Simulation summary

We ran RPBE on rock-salt InN in Fm-3m (+1.5% biaxial strain in the (001) plane) and found that its volume is 13.5 Å³ per atom. Measurements on unstrained InN (P63mc) find a volume of 15.39 Å³/atom (diffraction).
When SnSi$_{4}$C$_{5}$ in R3m (biaxially strained by +0.5% in the (0001) plane) is calculated with PBE, the volume is 11.7 Å³ per atom.
We ran PET-OMat-S (machine-learned potential) on Mn$_{2}$Ca$_{3}$O$_{8}$ in R$\bar{3}$m and found that its volume is 12.8 Å³ per atom.
When Pt$_{3}$Co$_{3}$Mg$_{2}$C$_{2}$ in P$\bar{4}$m2 is calculated with MACE-MPA-0 (machine-learned potential), the volume is 12.5 Å³ per atom.
We ran vdW-DF2 on NiPtCoMn in Pmmm (biaxially strained by +1.5% in the (001) plane) and found that its volume is 14.2 Å³ per atom.
When CdZnO2 in P-4m2 (-0.5% biaxial strain in the (100) plane) is calculated with PBE, the volume is 14.5 Å³ per atom.
When copper indium telluride (CuInTe$_{2}$) in C2/m (biaxially strained by -1% in the (100) plane) is calculated with MACE-MPA-0 (machine-learned potential), the volume is 25.8 Å³ per atom. As measured, unstrained CuInTe2 (I-42d) has a volume of 29.33 Å³/atom (diffraction).
When Ba2NdNbO6 in C2/m is calculated with PBEsol, the volume is 15.3 Å³ per atom. In the lab, it shows a volume of 15.69 Å³/atom (diffraction).
We ran PBE on PbSi$_{9}$ in I$\bar{4}$ and found that its volume is 22.0 Å³ per atom.
We ran SevenNet-0 (machine-learned potential) on K$_{2}$SbBiO$_{6}$ in P4/mmm (pressure: 4 GPa) and found that its volume is 13.9 Å³ per atom.
When Magnéli phase V$_{5}$O$_{9}$ (biaxially strained by +0.8% in the (001) plane) is calculated with PET-OMat-S (machine-learned potential), the volume is 10.8 Å³ per atom. Measurements on unstrained V5O9 (P-1) find a volume of 9.99 Å³/atom (diffraction).
When Bi$_{2}$SrO$_{6}$ in P$\bar{3}$1m is calculated with PET-MAD-S 1.6 (machine-learned potential), the volume is 16.0 Å³ per atom. Measurements on it find a volume of 15.77 Å³/atom (diffraction).
We ran r2SCAN on CuGaSeTe in P4/mmm and found that its volume is 20.5 Å³ per atom.
We ran SevenNet-l3i5 (machine-learned potential) on Bi$_{4}$PO$_{4}$I in C2/m (biaxially strained by +0.75% in the (001) plane) and found that its volume is 20.7 Å³ per atom.
We ran PBE on Bi$_{2}$LaLi in P4/nmm and found that its volume is 28.7 Å³ per atom.
When Mg$_{2}$PI in P3m1 is calculated with RPBE+D3, the volume is 25.2 Å³ per atom.
We ran PBE on RuTaN$_{2}$ in P$\bar{6}$ (pressure: 1.5 GPa) and found that its volume is 11.1 Å³ per atom.
We ran GFN1-xTB (tight binding) on niobium diselenide (NbSe$_{2}$) in R$\bar{3}$m and found that its volume is 17.4 Å³ per atom. Measurements on NbSe2 (P-6m2) find a volume of 21.56 Å³/atom (diffraction).
We ran PET-OMat-S (machine-learned potential) on Al$_{2}$Na$_{2}$SiAs in P4mm and found that its volume is 21.9 Å³ per atom.
We ran Stillinger-Weber (force field) on Zn2STe in P3m1 (P3m1 order with 12% unlike pairs) and found that its volume is 24.0 Å³ per atom.
We ran PET-OMat-S (machine-learned potential) on Au$_{3}$Pd$_{2}$Pt$_{2}$Rh in P2/m (biaxially strained by -2% in the (001) plane) and found that its volume is 15.8 Å³ per atom.
When rock salt niobium nitride is calculated with LDA, the volume is 10.3 Å³ per atom. When it is measured, the volume is 10.50 Å³/atom (diffraction).
We ran MACE-MPA-0 (machine-learned potential) on InGaSe3 in I4/mcm (remark: doubtful: it relaxed to a cell whose proportions differ from the given one's by over 8%) and found that its volume is 24.1 Å³ per atom.
When AlScGaInO$_{6}$ in Cm (biaxially strained by -1.5% in the (001) plane) is calculated with MACE-MPA-0 (machine-learned potential), the volume is 11.9 Å³ per atom.
We ran PBE on B2 RuTi in Pm-3m and found that its volume is 14.6 Å³ per atom. Experimentally, it has a volume of 14.42 Å³/atom (diffraction).
We ran r2SCAN on Sn$_{2}$InCu$_{3}$Ag$_{2}$ in Pm (biaxially strained by -1% in the (100) plane) and found that its volume is 17.8 Å³ per atom.
We ran Stillinger-Weber (force field) on Cd3SSeTe in P1 (Cm order with 71% unlike pairs) and found that its volume is 28.6 Å³ per atom.
When beta-TiIr in Pm$\bar{3}$m is calculated with SevenNet-0 (machine-learned potential), the volume is 15.2 Å³ per atom. When TiIr (P4/mmm) is measured, the volume is 14.74 Å³/atom (diffraction).
We ran r2SCAN on MgCaNH in C2 and found that its volume is 13.1 Å³ per atom.
We ran PBEsol on β-pyrochlore W$_{2}$CsO$_{6}$ and found that its volume is 15.3 Å³ per atom.
When L12 Au$_{3}$Ni is calculated with RPBE, the volume is 16.9 Å³ per atom.
We ran MACE-MPA-0 (machine-learned potential) on HgCdSe$_{2}$ in P3m1 and found that its volume is 30.7 Å³ per atom.